Calculated properties

HSE06 run on CdIMgP (space group P3m1), +0.5% (0001) biaxial strain finished: calculated Eg (direct) = 1.169 eV
PBE run on BiCa₄Cu₂Pb (space group R-3m) finished: volume per atom = 26.8 A^3/atom
PBE run on TbNiGe (space group Pnma) finished: enthalpy of formation = -0.79 eV/atom
PBE run on Ga₃Pt₂ (space group P-3m1) finished: DOS near EF (about ±0.2 eV) = 0.232 states/eV per atom, direction-averaged Drude plasma frequency = 4.945 eV, intraband plasma energy for polarisation parallel to the basal plane = 5.401 eV, c-axis Drude plasma frequency = 3.873 eV, orientationally averaged ρλ figure of merit = 18.10 10⁻¹⁶ Ω m², product of resistivity and electron mean free path in the ab plane = 15.51 10⁻¹⁶ Ω m²
LDA run on CdS₂Zn (space group P-4m2) (remark: without LO-TO splitting) finished: highest optical phonon frequency at Γ = 319 cm-1
PBEsol run on BaIn₆Zr (space group P4/mmm) finished: DOS near EF (about ±0.2 eV) = 0.482 states/eV per atom
PET-MAD-S 1.6 (machine-learned potential) run on CdMgS₂ (space group R3m) finished: volume per atom = 24.0 A^3/atom
r2SCAN run on Hf₂P₂S (space group P-3m1) finished: calculated band gap = 0.62 eV
PBEsol run on GeO₄Sn (space group Cmmm), +1% (001) biaxial strain finished: calculated band gap = 0.83 eV
WC run on CoPtCuNi (space group P4mm) finished: DOS near EF (about ±0.2 eV) = 1.015 states/eV per atom, mean magnitude of the group velocity on the Fermi surface = 2.985 10⁵ m/s, spin polarization ratio near the Fermi energy = -55.32 %, largest on-site spin moment = 1.775 μB
SevenNet-0 (machine-learned potential) run on CSi3 (space group P3m1), +1% biaxial strain in the (0001) plane, other dimensions held finished: E_strain = 1.657 meV/atom, average in-plane stress (tensile positive) = 1.851 GPa
PBEsol run on Br₆In₂ScTl (space group Fm-3m), at a pressure of 8 GPa finished: cell length a = 10.48 Å, density ρ = 5.533 g cm⁻³, mean nearest-neighbour (NN) spacing = 2.754 Å
GW (G0W0 from LDA) run on MgTe (space group P6₄22) finished: calculated Eg (direct) = 2.682 eV [experiment: MgTe (F-43m): band gap 3.5 eV (quoted in the Experimental column of Table 1)]
r2SCAN run on δ-H₂Ti (space group Fm-3m), uniaxial strain ε = -1.2% along [111] (remark: without LO-TO splitting) finished: highest optical phonon frequency at Γ = 1358 cm-1
MACE-MPA-0 (machine-learned potential) run on HgPbTe₂ (space group P4/mmm) (remark: without LO-TO splitting) finished: highest optical phonon frequency at Γ = 77 cm-1
PBE run on TaTe₄Ti (space group P-3m1), uniaxial strain ε = -4.5% along [11-20] finished: DOS near EF (about ±0.2 eV) = 0.629 states/eV per atom
PBE run on GeSi₅Sn₂ (space group P3m1), uniaxial strain ε = -1% along [11-20] finished: volume per atom = 24.3 A^3/atom
PBE+D3(BJ) run on As₂BaZn₂ (space group Pnma) (remark: doubtful: so small a gap may close between the k-points) finished: calculated band gap = 0.02 eV [experiment: As2BaZn2 (tetragonal ThCr2Si2-type (beta), I4/mmm): band gap 0.23 eV (ceramic, four-probe dc conductivity)]
PET-MAD-S 1.6 (machine-learned potential) run on Hf5Ga3 (space group P63/mcm), -1.2% biaxial strain in the (0001) plane finished: volume per atom = 19.2 A^3/atom [experiment: unstrained Hf5Ga3 (P63/mcm): volume 19.48 Å³/atom (diffraction)]
PBEsol run on SiC (space group I-4m2), -2% biaxial strain in the (001) plane (remark: doubtful) finished: E_strain = 8.154 meV/atom
PET-OMAD-S (machine-learned potential) run on AuNaTe (space group P4/nmm) finished: lowest Γ-point phonon frequency excluding acoustic modes (imaginary reported as negative) = -28.65 cm-1
PBE run on KNbO3 (space group Pm-3m) finished: volume per atom = 13.2 A^3/atom [experiment: KNbO3 (P4mm): volume 12.98 Å³/atom (diffraction)]
RPBE run on ClNa₂O₈P (space group P3), uniaxial strain ε = +1.5% along [0001] (remark: doubtful: it relaxed to a cell whose proportions differ from the given one's by over 8%) finished: E_strain = 0.283 meV/atom, uniaxial stress σ (positive in tension) = 0.291 GPa
PBE run on In3GaP4 (space group P-43m), -1.2% biaxial strain in the (111) plane finished: calculated Eg (direct) = 0.676 eV [experiment: In0.75Ga0.25P (P63mc): band gap 1.6 eV (nanostructure, 10 K, photoluminescence assigned to band-to-band emission)]
MACE-MPA-0+D3(BJ) (machine-learned potential) run on 1T-HfSe2 (space group P-3m1), +1% biaxial strain in the (0001) plane (remark: without LO-TO splitting) finished: highest optical phonon frequency at Γ = 207 cm-1
PBEsol run on C₆GeSi₅ (space group P3m1) finished: hole effective mass (harmonic mean over directions) = 0.600 m₀
SCAN run on GePb₃ (space group P-4m2), at a pressure of 3 GPa (remark: doubtful) finished: mean magnitude of the group velocity on the Fermi surface = 6.383 10⁵ m/s
HSE06@PBE run on orthorhombic BaBr₂ finished: calculated Eg (direct) = 5.547 eV
MACE-MPA-0 (machine-learned potential) run on N₂NbTa (space group P-6) finished: enthalpy of formation = -1.00 eV/atom
PBE run on O₄SiTi (space group Cmmm), -0.8% (001) biaxial strain finished: largest Ti–ligand distance in the first coordination shell = 1.999 Å, (001) out-of-plane strain = 0.469 %
MACE-MPA-0 (machine-learned potential) run on CdMg₄O₅ (space group I4/m) (remark: without LO-TO splitting) finished: highest optical phonon frequency at Γ = 529 cm-1
r2SCAN run on B2 AlIr finished: K0 = 254 GPa